{"compound": "spinel MnSc2Se4", "measured": "ordered moment 3.57 μB (for Mn, 1.25 K, neutron powder diffraction), saturation moment per atom 0.6786 μB (single crystal, in a saturating field, 0.5 K, pulsed-field magnetization to 23 T)", "method": "r2SCAN meta-GGA", "largest atomic moment [μB]": 4.30, "magnetisation [T]": 0.00, "lead of parallel spins over the best other order [meV per magnetic atom]": -5}